HSEsol predicts that YScS$_3$ in Pnma has a volume of 20.6 Å³/atom. r²SCAN+rVV10 predicts that RbZnScTe$_3$ in Cmcm has a volume of 31.8 Å³/atom. r²SCAN gives Na3NbO4 in P21 a volume of 14.5 Å³/atom. In the lab, Na3NbO4 (C2/m) shows a volume of 12.25 Å³/atom (300 K, diffraction). r²SCAN gives Zr$_6$CoAu in Pm$\bar{3}$ a volume of 20.3 Å³/atom. r²SCAN+U gives Sr$_2$CoO$_2$(BO$_3$) in P1 a volume of 12.1 Å³/atom. r²SCAN+U+rVV10 gives Cs$_3$HgMn$_2$Br$_9$ in R3m a volume of 32.8 Å³/atom. r²SCAN+rVV10 gives La2O2Se in I4/mmm a volume of 20.4 Å³/atom. In experiments on La2O2Se (P-3m1), the volume is 20.44 Å³/atom (diffraction). r²SCAN gives CdVO$_3$ in Pnma a volume of 13.4 Å³/atom. Experimentally, it has a volume of 13.39 Å³/atom (diffraction). r²SCAN predicts that PSeS in Fdd2 has a volume of 27.3 Å³/atom. r²SCAN gives NpAsS in P21/m a volume of 21.9 Å³/atom. r²SCAN predicts that manganese chromite in Fd$\bar{3}$m has a volume of 10.6 Å³/atom. Experiment gives it a volume of 10.72 Å³/atom (diffraction). HSE06+D3 predicts that BaGeOTeS in P2$_1$2$_1$2$_1$ has a volume of 25.2 Å³/atom. r²SCAN gives Na$_2$MnAlH$_6$ in Fm$\bar{3}$m a volume of 10.0 Å³/atom. r²SCAN+rVV10 predicts that LaRuBe in P4/nmm has a volume of 18.5 Å³/atom. HSE gives BaMgMo$_2$O$_8$ in C2/c a volume of 16.9 Å³/atom. r²SCAN gives Ba$_5$Sb$_3$ in P4/mmm (without spin polarization) a volume of 45.2 Å³/atom. r²SCAN gives Li$_3$Mn$_2$CAs$_2$ in C2/m a volume of 16.6 Å³/atom. r²SCAN+rVV10 gives NaAgTe in Pnma a volume of 24.7 Å³/atom. vdW-DF3-opt2 predicts that RaPtO$_3$ in C2/m has a volume of 16.1 Å³/atom. r²SCAN gives NaSr$_5$Si$_2$Bi in Imm2 a volume of 38.0 Å³/atom. GGA-PBE predicts that NdTeBr in P4/nmm has a volume of 29.9 Å³/atom. r²SCAN+rVV10 predicts that Rb$_2$OsO$_2$Cl$_4$ in I4/mmm has a volume of 24.6 Å³/atom. GGA-PBE predicts that Ba$_2$GaTaO$_6$ in Fm$\bar{3}$m has a volume of 13.4 Å³/atom. r²SCAN+rVV10 gives CsInBr4 in I-4 a volume of 36.1 Å³/atom. GGA-PBE predicts that rhodium silicide in P2$_1$/c has a volume of 13.4 Å³/atom. When it is measured, the volume is 13.04 Å³/atom (diffraction). r²SCAN gives CsYCd$_2$Se$_4$ in P3m1 a volume of 30.8 Å³/atom. r²SCAN+rVV10 predicts that CdTe in P4/nmm has a volume of 31.1 Å³/atom. Measurements on CdTe (F-43m) find a volume of 34.01 Å³/atom (diffraction). r²SCAN+rVV10 gives TlAgTe$_2$ in P4/nmm a volume of 29.4 Å³/atom. In the lab, TlAgTe2 (I-4m2) shows a volume of 29.23 Å³/atom (diffraction). PBE0 predicts that Ba3WO6 in C2/m has a volume of 16.9 Å³/atom. GGA-PBE gives NiSn in P6$_3$/mmc a volume of 17.6 Å³/atom. Experiment gives it a volume of 18.18 Å³/atom (diffraction). r²SCAN gives BaAg2SnS4 in I222 a volume of 25.4 Å³/atom. In experiments on it, the volume is 24.78 Å³/atom (diffraction). r²SCAN+rVV10 predicts that LiThNF$_2$ in I4$_1$/amd has a volume of 13.2 Å³/atom.